First-principles data

Task: estimate the r2SCAN, at 300 K with vibrations result for MgCu$_3$ (space group P6$_3$/mmc).
Answer: vibrationally corrected r²SCAN volume at room temperature 13.23 Å3/atom

Task: estimate the r2SCAN, at 300 K with vibrations result for PtGeO$_4$ (space group P2/m).
Answer: vibrationally corrected r²SCAN volume at room temperature 10.21 Å3/atom

Q: What does r2SCAN, at 300 K with vibrations give for the neodymium silver germanide NdAg2Ge2 (space group I4/mmm, tetragonal)?
A: The vibrationally corrected r²SCAN volume at room temperature is 20.61 Å3/atom.

In experiments on BN (F-43m), the volume is 5.91 Å³/atom (diffraction).
Q: What does r2SCAN, at 300 K with vibrations give for BN (space group Amm2)?
A: The vibrationally corrected r²SCAN volume at room temperature is 8.04 Å3/atom.